First-principles data

PET-OMat-S (machine-learned potential) run on tetragonal ordered Mg0.6Zn0.4O (I4/mmm, tetragonal) finished: average lattice thermal conductivity at 300 K = 9.379 W/(m·K), lattice thermal conductivity κ⊥ (normal to c) at 300 K = 10.30 W/(m·K), average κL at 300 K (isotopically pure) = 9.532 W/(m·K)
PET-MAD-S 1.6 (machine-learned potential) run on tetragonal ordered Ga0.5Al0.5N (P4/nmm, tetragonal), +4.5% shear strain between [110] and [001] finished: average lattice thermal conductivity at 300 K = 13.01 W/(m·K), lattice thermal conductivity κ⊥ (normal to c) at 300 K = 14.35 W/(m·K), phonon thermal conductivity along the c-axis at 300 K = 10.33 W/(m·K), average κL at 300 K (isotopically pure) = 13.08 W/(m·K)
PET-MAD-S 1.6 (machine-learned potential) run on monoclinic SiSSe (Cc, monoclinic) finished: average lattice thermal conductivity at 300 K = 7.980 W/(m·K), average κL at 300 K (isotopically pure) = 8.294 W/(m·K)
PET-OMat-S (machine-learned potential) run on tetragonal BeTe (P42/mnm, tetragonal), at 2 GPa finished: average lattice thermal conductivity at 300 K = 23.98 W/(m·K), lattice thermal conductivity κ⊥ (normal to c) at 300 K = 18.71 W/(m·K), phonon thermal conductivity along the c-axis at 300 K = 34.52 W/(m·K), average κL at 300 K (isotopically pure) = 27.71 W/(m·K)
DFT-PBEsol run on wurtzite HgS (remark: doubtful) finished: average lattice thermal conductivity at 300 K = 1.760 W/(m·K), lattice thermal conductivity κ⊥ (normal to c) at 300 K = 1.664 W/(m·K), average κL at 300 K (isotopically pure) = 1.765 W/(m·K)
DFT-PBEsol run on rhombohedral ordered Si0.75Ge0.25O2 (R-3, rhombohedral) (remark: doubtful: two programs disagree under PBEsol) finished: average lattice thermal conductivity at 300 K = 15.01 W/(m·K), phonon thermal conductivity along the c-axis at 300 K = 17.45 W/(m·K), average κL at 300 K (isotopically pure) = 15.31 W/(m·K)
PET-OMAD-S (machine-learned potential) run on orthorhombic Ga3Sb2N (Cmc21, orthorhombic) finished: average lattice thermal conductivity at 300 K = 10.83 W/(m·K), average κL at 300 K (isotopically pure) = 11.04 W/(m·K)
DFT-r2SCAN run on orthorhombic ordered Mg0.75Zn0.25O (Pmm2, orthorhombic), at 16 GPa finished: average lattice thermal conductivity at 300 K = 42.80 W/(m·K), average κL at 300 K (isotopically pure) = 45.01 W/(m·K)
DFT-PBEsol run on tetragonal La2VAsO8 (I-4m2, tetragonal) finished: average lattice thermal conductivity at 300 K = 7.291 W/(m·K), lattice thermal conductivity κ⊥ (normal to c) at 300 K = 6.513 W/(m·K), phonon thermal conductivity along the c-axis at 300 K = 8.846 W/(m·K), average κL at 300 K (isotopically pure) = 7.295 W/(m·K)
PET-OMat-S (machine-learned potential) run on tetragonal MgZn2S3 (I-4m2, tetragonal), at 1 GPa finished: average lattice thermal conductivity at 300 K = 15.08 W/(m·K), lattice thermal conductivity κ⊥ (normal to c) at 300 K = 16.50 W/(m·K), average κL at 300 K (isotopically pure) = 15.65 W/(m·K)
DFT-r2SCAN run on wakefieldite (YVO4) finished: average lattice thermal conductivity at 300 K = 9.336 W/(m·K), lattice thermal conductivity κ⊥ (normal to c) at 300 K = 8.212 W/(m·K), phonon thermal conductivity along the c-axis at 300 K = 11.58 W/(m·K), average κL at 300 K (isotopically pure) = 9.347 W/(m·K); vs experiment: thermal conductivity 9.5 W/(m K) (single crystal, along c, undoped, approximate literature average), thermal conductivity 8.9 W/(m K) (in the basal plane, 295 K, quasi-one-dimensional flash method), thermal conductivity 12.1 W/(m K) (along c, 295 K, quasi-one-dimensional flash method)
DFT-r2SCAN run on tetragonal PbTiO3 (P4mm), -1% uniaxial strain along [100] (remark: doubtful) finished: average lattice thermal conductivity at 300 K = 6.665 W/(m·K), lattice thermal conductivity κ⊥ (normal to c) at 300 K = 7.647 W/(m·K), phonon thermal conductivity along the c-axis at 300 K = 4.702 W/(m·K), average κL at 300 K (isotopically pure) = 6.677 W/(m·K); vs experiment: unstrained PbTiO3 (P4mm): thermal conductivity 2 W/(m K) (single crystal)
DFT-r2SCAN run on rhombohedral ordered GaSb0.5As0.5 (R3m, rhombohedral), 4 + 4 superlattice finished: average lattice thermal conductivity at 300 K = 18.64 W/(m·K), lattice thermal conductivity κ⊥ (normal to c) at 300 K = 20.87 W/(m·K), phonon thermal conductivity along the c-axis at 300 K = 14.17 W/(m·K), average κL at 300 K (isotopically pure) = 19.01 W/(m·K)
PET-MAD-S 1.6 (machine-learned potential) run on orthorhombic Nb2O5 (Pmmn, orthorhombic) finished: average lattice thermal conductivity at 300 K = 8.082 W/(m·K), average κL at 300 K (isotopically pure) = 8.088 W/(m·K); vs experiment: Nb2O5 (amorphous): thermal conductivity 1 W/(m K) (film, 298 K, before heating, picosecond thermoreflectance)
PET-OMAD-S (machine-learned potential) run on cubic AlB3N4 (P-43m, cubic), -1.5% uniaxial strain along [111] finished: average lattice thermal conductivity at 300 K = 148.0 W/(m·K), lattice thermal conductivity κ⊥ (normal to c) at 300 K = 145.0 W/(m·K), phonon thermal conductivity along the c-axis at 300 K = 153.9 W/(m·K), average κL at 300 K (isotopically pure) = 156.7 W/(m·K)
DFT-PBEsol run on cubic Sr2Ge (Fm-3m, cubic) finished: average lattice thermal conductivity at 300 K = 2.931 W/(m·K), average κL at 300 K (isotopically pure) = 2.947 W/(m·K)